First-principles data

[r²SCAN] Ta6Au2C3 (R-3m): ΔHf = -0.56 eV per atom
[PBEsol ΔSCF, scaled to measurement] Rb2GdScO4 (P2/m): estimated E_abs (Ce³⁺, lowest 4f→5d) = 2.11 eV
[HSE] Ca4Bi2O (I4/mmm): calculated min. direct gap = 1.74 eV
[GGA-PBEsol] strontium oxyorthosilicate (Pa-3): volume = 14.5 A^3/atom [expt.: Sr3SiO5 (P4/ncc): volume = 14.32 Å³/atom (diffraction)]
[r²SCAN] thallium nickelate (Pnma), (001) surface plane: surface energy per unit area = 1.15 J/m2
[r2SCAN+rVV10] NaSr4GaAs2Te3 (P21/c): ΔHf = -1.49 eV per atom
[r²SCAN] FeCoSi2 (P21), (210) surface: surface energy per unit area = 2.22 J/m2
[r²SCAN] monoclinic BaCO3 (P21/m): ΔHf = -2.43 eV per atom [expt.: BaCO3 (witherite, Pnma): formation enthalpy = -1213 kJ/mol, or -2.5144 eV/atom]
[r²SCAN] Ba3IrO6 (P21/c), (011) surface plane, on: anion: adsorption energy of atomic hydrogen on a surface anion = -1.09 eV
[r2SCAN+rVV10] Sm4(HO2)(SeO4)4(OH)3·4H2O (P1): stabilisation energy of the self-trapped hole relative to the delocalised hole = 1.48 eV, ε_STH − ε_VBM = 2.96 eV
[r²SCAN] Sr2GeN2 (P42/mbc): volume = 18.6 A^3/atom [expt.: volume = 18.74 Å³/atom (diffraction)]
[r²SCAN] La2CuAl3 (P6/mmm): ΔHf = -0.41 eV per atom